Within HSE06, rhombohedral HfSc2CaO6 (R-3) is found to have a calculated band gap of 6.3 eV.

Within PBEsol, cubic GaZnCaSr (F-43m) is found to have a lowest optical phonon at the zone centre (negative if imaginary) of 74.87 cm⁻¹, an electron-phonon coupling constant λ of 0.690 and an electrons' mean free path at 300 K of 4.193 nm.

tetragonal ZrSc2MgN4 (I-42m) was studied in LDA, where its formation energy equals -1.8 eV per atom.

Within PET-OMAD-S (machine-learned potential), WTa2Ru5 (Fmm2) is found to have a formation energy of -0.1 eV per atom.

Measurements on unstrained YN (Fm-3m) find a band gap of 1.5 eV. Within M08-HX, rock-salt YN (Fm-3m) (applied [001]–[110] shear of +3.6%) is found to have a calculated band gap of 3.3 eV.

Within r2SCAN, MoPd5 (P-62m) is found to have a resistivity times mean free path, ρλ (along c) of 13.03 10⁻¹⁶ Ω m².

When unstrained WSe2 (P63/mmc) is measured, the highest zone-centre phonon is 310 cm⁻¹ (resonant Raman scattering). 2H-WSe2 (under uniaxial strain of -2% in the [0001] direction) was studied in rev-vdW-DF2 (remark: without LO-TO splitting), where its highest zone-center phonon frequency equals 301 cm⁻¹.

Within PBEsol, trigonal Be2LiNaSb2 (P-3m1) is found to have an elastic constant C13 of 13.44 GPa, an elastic constant C33 of 44.65 GPa, an elastic constant C44 of 13.40 GPa, a Poisson's ratio (Hill average) of 0.230, a longitudinal speed of sound in a polycrystal of 4.190 km/s and a transverse speed of sound in a polycrystal of 2.482 km/s.

Within LDA, tetragonal ZnNiCaSi2 (I-4m2) is found to have a formation energy of -0.5 eV per atom.

cubic PbRhHfLi (F-43m) was studied in BLYP (remark: doubtful), where its mean electronic relative permittivity equals 22.71 and its long-wavelength refractive index (mean over directions) equals 4.766.

monoclinic Sn2BaRb2Te4 (C2/m) (at the lattice parameters of Cs2BaSn2Te4) was studied in r2SCAN, where its lowest optical phonon at the zone centre (negative if imaginary) equals 31.94 cm⁻¹.

Within PET-OMAD-S (machine-learned potential), rhombohedral In2Al3AsBi4 (R3m) is found to have a volume of 32 Å³ per atom.

Measurements on unstrained HgS (P3121) find a band gap of 2.0 eV (red form). alpha-HgS (-0.8% biaxial strain parallel to (11-20)) was studied in r2SCAN+D3(BJ), where its calculated smallest direct gap equals 1.732 eV.

orthorhombic MoYN3 (Ama2) (+1.5% biaxial strain in (010), no Poisson relaxation) was studied in r2SCAN, where its mean distance to the nearest neighbour equals 1.953 Å, its shortest distance from N to its first shell of neighbours equals 1.781 Å and its longest distance from N to its first shell of neighbours equals 2.142 Å.

K2Na2MgZn3P4 (Fmm2) (+1% uniaxial strain along [100]) was studied in HSE06, where its longest distance from P to its first shell of neighbours equals 2.581 Å and its mean transverse strain equals -0.339 %.

orthorhombic VB (Pnma) (at the lattice parameters of MnB) was studied in PBEsol (remark: without LO-TO splitting), where its highest zone-center phonon frequency equals 821 cm⁻¹.

Within PBEsol, trigonal GaIn2Na3O6 (P-31m) (under uniaxial strain of -2% in the [0001] direction) is found to have an energy relative to the unstrained cell of 3.289 meV/atom and a uniaxial stress, positive in tension of -4.450 GPa.

rhombohedral WMo2B6 (R-3m) was studied in r2SCAN, where its formation energy equals -0.2 eV per atom.

tetragonal RuNi2Nb2Ti (I4/mmm) was studied in BEEF-vdW, where its volume equals 15 Å³ per atom.

Experimentally, unstrained CoTiSb (half-Heusler C1b, F-43m) has a hole mass of 1.9 m_e (single crystal, heavy holes, ARPES). Within PBEsol, half-Heusler CoTiSb (-0.75% biaxial strain parallel to (001)) is found to have a hole mass (harmonic mean over directions) of 0.772 m_e, an energy relative to the unstrained cell of 2.022 meV/atom and a mean in-plane stress, positive in tension of -2.460 GPa.

trigonal V3Hf3C2N4 (P3m1) was studied in MACE-MPA-0 (machine-learned potential), where its formation energy equals -1.1 eV per atom.

Experimentally, Ga2S3 (Cc) has a volume of 21.34 Å³/atom (294 K, diffraction). Within PBEsol, Ga2S3 (Pbcn) is found to have a volume of 17 Å³ per atom.

Pd5Pt (Cmmm) was studied in r2SCAN, where its volume equals 15 Å³ per atom.

monoclinic In2AlB2As5 (Cm) was studied in r2SCAN (remark: doubtful), where its mean electron effective mass equals 0.24 electron masses.